Computed values

formula & symmetry & case & method & result & observed \\
\hline
Fe$_3$TlTe$_3$ (iron thallium telluride) & No. 176 & +2% uniaxial strain parallel to [0001] & r²SCAN & N(E) within ~0.4 eV of E$_F$ 0.649 states/eV per atom; spin polarisation of the electronic states near the Fermi level -0.70 %; largest single-site spin moment (m$_{max}$) 2.476 μ_B & - \\
A-type O$_3$Sc$_2$ & - & - & SCAN & calculated smallest direct gap 4.401 eV & O3Sc2 (Ia-3): band gap = 6.3 eV \\